aluminum tin antimonide (AlSn4Sb5) in No. 160 by r²SCAN+rVV10 => effective mass of holes in the a–b plane 1.2 m₀, c-axis hole mass m_h,c 0.14 m₀
C6H2Cl4 in No. 14 by r²SCAN+rVV10 => atomic volume 15 Å^3/atom [observed: volume = 16.26 Å³/atom (270 K, diffraction)]
LaZrS3 in Pnma by r2SCAN meta-GGA => formation energy per atom -2.2 eV/atom
FeB-type HfSi by r2SCAN meta-GGA => average Bader charge of Hf 1.37 e, average Bader charge of Si -1.37 e
intermetallic Co2PdPt3 in No. 123 by r2SCAN meta-GGA => slope of ln(magnetic moment) vs. ln(volume) 0.39, inverse volume compressibility 227 GPa
MnAc6Si2S14 in No. 143 by r²SCAN+rVV10 => formation energy per atom -2.0 eV/atom
intermetallic Au5Bi4 in No. 139 by r2SCAN meta-GGA => free-carrier plasma frequency 5.12 eV, Fermi velocity v_F (rms) 8.86 ×10⁵ m/s, product of electrical resistivity ρ and carrier mean free path λ 17.2 ×10⁻¹⁶ Ω m², min. plasma freq. 4.58 eV, maximum plasma energy ħω_p 6.06 eV, resistivity–mean free path product along the best axis 12.8 ×10⁻¹⁶ Ω m²
potassium thorium copper phosphide (KThCu2P2) in No. 164 by r2SCAN meta-GGA => free-carrier plasma frequency 2.53 eV, Fermi velocity v_F (rms) 3.73 ×10⁵ m/s, product of electrical resistivity ρ and carrier mean free path λ 30.2 ×10⁻¹⁶ Ω m², min. plasma freq. 0.71 eV, maximum plasma energy ħω_p 3.06 eV, resistivity–mean free path product along the best axis 20.9 ×10⁻¹⁶ Ω m²
C8H14ClN3O4 in P-1 by r²SCAN+rVV10 => avg. Bader vol. (C) 7.1 Å³, avg. Bader vol. (H) 5.3 Å³, avg. Bader vol. (O) 16.6 Å³, avg. Bader vol. (N) 10.4 Å³, avg. Bader vol. (Cl) 36.2 Å³
RbTl(BH4)2 in R-3m by r2SCAN meta-GGA => electric field gradient V_zz at Rb -0.64 ×10²¹ V/m², Rb-site field-gradient asymmetry parameter 0.00, unsigned quadrupole coupling constant (QCC) of Rb 2.06 MHz, Rb NQR frequency ν_NQR (highest line) 1.03 MHz, electric field gradient V_zz at Tl 3.21 ×10²¹ V/m², Tl-site field-gradient asymmetry parameter 0.00
thallium scandium fluoride (TlScF4) in No. 15 by r²SCAN shifted to the HSE06 gap => refractive index extrapolated to infinite wavelength 1.70, ε_∞ 2.89, refractive index n (λ = 589 nm) 1.73, long-wavelength birefringence 0.022, 589 nm birefringence 0.023, Abbe number 35
Ta2Ru3Pt2 in C2/m by r2SCAN meta-GGA => bare Drude plasma energy 4.10 eV, minimum unscreened plasma energy over polarizations 3.52 eV, lowest plasmon excitation energy 13.45 eV, solar energy absorption of an opaque layer 36 %, luminous transmittance of a 10 nm thick film 15 %, bandwidth of hyperbolic dispersion 0.00 eV
KNpAs2O8 in No. 12 by r²SCAN+U => avg. Bader vol. (K) 21.3 Å³, avg. Bader vol. (Np) 15.2 Å³, avg. Bader vol. (As) 8.4 Å³, avg. Bader vol. (O) 18.0 Å³
MgSrSi2P4 in No. 82 by r²SCAN shifted to the HSE06 gap => refractive index extrapolated to infinite wavelength 3.00, ε_∞ 8.99, refractive index n (λ = 589 nm) 3.47, long-wavelength birefringence 0.216, 589 nm birefringence 0.265, threshold energy for direct absorption of 1 per micrometer 2.11 eV
intermetallic YPd5In2 in No. 139 by r2SCAN meta-GGA => ε_2^inter(0.5 eV) 44, ε_2^inter(0.75 eV) 39, ε_2^inter(1 eV) 30, ε_2^inter(1.25 eV) 27, ε_2^inter(1.5 eV) 19, ε_2^inter(2 eV) 20
yttrium cobalt tin carbide (YCo2SnC) in No. 63 by r2SCAN meta-GGA => n(Y 4d) per atom summed over filled states 2.1, n(Co 3d) per atom summed over filled states 7.9, occupied Co 3d band center relative to the Fermi level -1.96 eV, n(Sn 5s) per atom summed over filled states 1.4, occupied Sn 5s band center relative to the Fermi level -8.20 eV, n(Sn 5p) per atom summed over filled states 3.0
Ca3Au2 in P4/mbm by r2SCAN meta-GGA => N(E_F) with SOC 0.68 per eV per atom
calcium rhodium aluminum silicide (Ca3RhAl3Si2) in No. 189 by r2SCAN meta-GGA => reflection dip wavelength λ_dip 660 nm, reflectance R(λ_dip) 45 %
YCoRhSi2 in I-4m2 by r2SCAN meta-GGA => electric field gradient V_zz at Rh -2.24 ×10²¹ V/m², Rh-site field-gradient asymmetry parameter 0.00, electric field gradient V_zz at Si 1.42 ×10²¹ V/m², Si-site field-gradient asymmetry parameter 0.40
AgZnCl3 in C2/c by r²SCAN+rVV10 => average Bader charge of Ag 0.64 e, average Bader charge of Zn 1.18 e, average Bader charge of Cl -0.61 e
intermetallic Sr3Rh3Sn in No. 63 by r2SCAN meta-GGA => DOS(E_F) 0.55 per eV per atom
Ca3GeTe4 in No. 31 by r²SCAN+rVV10 shifted to the HSE06 gap => computed E_onset − E_g 0.00 eV, threshold energy for direct absorption of 10 per micrometer 2.47 eV, linear absorption coefficient (direct transitions, 589 nm) 4.7 per μm, limiting efficiency of a 0.5-micrometre-thick solar cell based on the direct absorption spectrum 21.9 %
TaGa in Cmcm by r2SCAN meta-GGA => CIELAB lightness L* 76, colour parameter a* 0.00, CIELAB b* 3, CIELAB chroma 3
rubidium molybdenum hydride (Rb3MoH7) in No. 42 by r2SCAN meta-GGA => avg. Bader vol. (Rb) 28.6 Å³, avg. Bader vol. (Mo) 15.8 Å³, avg. Bader vol. (H) 11.8 Å³